Q: What does SCAN give for Ca1 O6 Sr1 Zr2 (#225)?
A: The average volume per atom is 14.1 Å^3/atom.

Q: What does DFT-PBE give for ordered Ta0.5Nb0.5C (#12) (R-3m site ordering)?
A: The average volume per atom is 11.2 Å^3/atom.

Experiment gives Ti (P63/mmc) a volume of 17.66 Å³/atom (diffraction).
Task: estimate the DFT-PBEsol result for alpha-titanium.
Answer: average volume per atom 16.7 Å^3/atom

Task: estimate the r2SCAN+D3(BJ) result for Sn1 Te4 Zr1 (#164).
Answer: average volume per atom 31.9 Å^3/atom